magnesium tantalate in Pmn2_1, (110)-oriented surface, 8.9 Å film; HSE06@PBE; ionization potential (IP): 9.51 eV
ZrHfLaNaO6 in Cm; DFT (PBE) (remark: doubtful: it includes the strain energy of another functional's geometry); enthalpy of formation: -3.19 eV/atom
ordered Hf0.5Zr0.5 in P-6m2, (11-20)-oriented surface, 9.5 Å film; DFT (PBEsol); vacuum work function: 3.20 eV
rock-salt tantalum monocarbide, (110)-oriented surface, 7.9 Å film; DFT (PBE); γ_surf: 3.31 J/m²; vs experiment: TaC (phase not stated): mean surface energy 1.29 J/m² (1373 K)
Sn2AuCu5 in Amm2; PET-OMAD-S (machine-learned potential); bulk modulus: 112 GPa
NaLuSSe in I4_1md; DFT (PBEsol) (remark: doubtful: it includes the strain energy of another functional's geometry); enthalpy of formation: -1.69 eV/atom
rutile-type iridium dioxide, (001)-oriented surface, 9.5 Å film; DFT (PBE); mean density of states in a window of roughly ±0.2 eV centred on EF: 0.680 states/eV per atom
zinc-blende indium(III) phosphide, (110)-oriented surface, 12.5 Å film; DFT (r2SCAN); ionization potential (IP): 5.42 eV; vs experiment: ionisation energy 5.85 eV ((110) face, photoemission)
AlGaPSb in R3m, (11-20)-oriented surface, 6.1 Å film; DFT (PBE); electron affinity: 4.94 eV
Bi2InSbTe6, neutral Te vacancy (site 4 of 6) in a sheet, 20-atom cell; WC; computed largest eigenvalue gap in the neighborhood of the Fermi level: 0.222 eV; computed energy gap between occupied and unoccupied states: 0.000 eV
InScY2N4 in R3m, neutral Y antisite on the In site, 32-atom cell; DFT (PBE); average outward movement of the atoms coordinating the defect site: 0.015 angstrom; maximum host-atom displacement: 0.046 angstrom
hcp ruthenium metal, (11-20)-oriented surface, 5.4 Å film; DFT (PBEsol) (remark: doubtful: it includes the strain energy of another functional's geometry); γ_surf: 3.89 J/m²
GaCuCoAs in Pmn2_1; DFT (PBE) (remark: without LO-TO splitting); highest optical phonon frequency at Γ: 265 cm^-1
zirconium digermanide in P2_1/m; DFT (r2SCAN); mean density of states in a window of roughly ±0.4 eV centred on EF: 0.246 states/eV per atom
Li21Al2Ga12 in P1, middle pair; DFT (PBEsol); minimum distance between the two aluminum atoms: 4.362 angstrom
Na2TaNbS6 in R3; DFT (PBEsol); mass density: 3.843 g/cm3; nearest-neighbor distance averaged over all atoms: 2.439 angstrom; a: 6.420 angstrom; cell parameter along the c axis: 18.60 angstrom; average distance between Na and its 6 nearest neighbours: 2.875 angstrom
Mo2W2Ge3Si5 in Amm2, Sn incorporated on the W sublattice (next to 3 Ge and 7 Si), 16.7% Sn; DFT (PBEsol); mean density of states in a window of roughly ±0.4 eV centred on EF: 0.289 states/eV per atom
Si5C3Ge2 in Cm, P incorporated on the Si sublattice (site 5 of 5), 1 in 15; DFT-LDA; mean density of states in a window of roughly ±0.4 eV centred on EF: 0.139 states/eV per atom
half-Heusler NiScSb, (110)-oriented surface, 19.2 Å film; DFT (PBEsol); nearest-neighbor distance averaged over all atoms: 2.566 angstrom; film thickness t from the outermost nuclear positions: 17.29 angstrom; minimum distance between any two atoms: 2.408 angstrom
Sn2GeSeTe2 in P3m1, (11-20)-oriented surface, 8.5 Å film; revPBE; computed energy gap: 0.59 eV
niobium subcarbide in P-3m1; DFT (PBE); mean density of states in a window of roughly ±0.2 eV centred on EF: 0.459 states/eV per atom; Fermi-surface average of vF: 2.972 10⁵ m/s
NiCoSi4 in P4/mmm, (101)-oriented surface, 6.2 Å film; DFT (PBE) (remark: doubtful); mean density of states in a window of roughly ±0.2 eV centred on EF: 0.226 states/eV per atom
bcc potassium metal, (001)-oriented surface, 10.4 Å film; WC; vacuum work function: 2.23 eV; vs experiment: K (Im-3m): work function 2.22 eV (average value)
wurtzite GaN in P63mc, neutral Ga vacancy, 36-atom cell; DFT (PBE); cell spin magnetic moment: 3 μ_B; maximum atom-resolved spin moment: 0.482 μ_B